Computed values

HSE12 gives a (001) slab of VOF [P41212] (9.1 Å thick) a largest spin moment on one atom of 1.650 μB.
r²SCAN predicts that a substitutional lead dopant in Al [I4/mmm] (1-in-36 replacement) has a lattice constant a of 2.842 Å, a lattice constant c of 4.059 Å, a mean distance from the doped site to its 12 nearest neighbours of 2.966 Å and a change in volume per atom of 2.969 %.
GGA-PBEsol gives CdZn3S3Se [Cm] a calculated band gap of 1.50 eV.
GGA-PBEsol predicts that Zr substituting for Sc in ScCu2Si2 [I4/mmm] (1 in 5) has a substitution energy of 0.03 eV.
r²SCAN gives a (11-20) slab of Ni3GeSi [P-6m2] (11.4 Å thick) a mean distance to the nearest neighbour of 2.316 Å, a distance between the film's outermost nuclei of 9.806 Å and a shortest distance between two atoms of 2.165 Å.
LDA predicts that rhodium-site copper in ZrRhAs [Pnma] (Cu doping level: 25%) has a density of states within about 0.4 eV of the Fermi level of 0.462 states/eV per atom.
HLE16 predicts that sodalite-type Ca4Al6O13 has a calculated widest gap near the Fermi level of 6.011 eV and a calculated gap between filled and empty levels of 6.011 eV.
As measured, SrTiO3 (I4/mcm) has a band gap of 3.25 eV (perovskite, single crystal, 8 K, time-gated photoluminescence). rVV10 gives tetragonal SrTiO3 [I4/mcm] a calculated widest gap near the Fermi level of 1.882 eV and a calculated gap between filled and empty levels of 1.882 eV.
GGA-PBEsol gives a (101) slab of TiNb4Ge3 [I4/mcm] (6.7 Å thick) a work function of 3.99 eV.
GGA-PBEsol gives rhodium-site cobalt in HfIrRh2 [P4/mmm] (1-in-16 replacement) a density of states within about 0.4 eV of the Fermi level of 0.882 states/eV per atom and a spin polarisation near the Fermi level of -2.06 %.
HSE predicts that selenium-site sulfur (next to 4 Ca and 2 Y) in CaYSe2 [P4/mmm] (S doping level: 25%) has a density of states within about 0.4 eV of the Fermi level of 0.261 states/eV per atom.
WC predicts that BaPtPdIn2 [P4/nmm] (remark: doubtful) has a density of states within about 0.2 eV of the Fermi level of 0.625 states/eV per atom.
optPBE-vdW predicts that a (001) slab of NaCl-type NpAs (14.3 Å thick) (remark: doubtful: the cell isn't fully relaxed) has a calculated band gap of 0.00 eV.
AM05 gives NbTi2Si3C6 [P3m1] a density of states within about 0.4 eV of the Fermi level of 0.255 states/eV per atom.
HSE predicts that a neutral zinc-on-aluminum antisite defect (13-fold site) in FeZn2Al6 [P-62m] (27-atom simulation cell, with respect to the elemental phases) (remark: doubtful: it includes the strain energy of another functional's geometry) has a defect formation energy of 0.25 eV.
r²SCAN+D3(BJ) gives a nanosheet of InBi2Te4 [R-3m] (N = 2 layers) a mean distance to the nearest neighbour of 3.070 Å, a height between the outermost atoms of 25.23 Å and a mean spacing of the layers of 14.03 Å.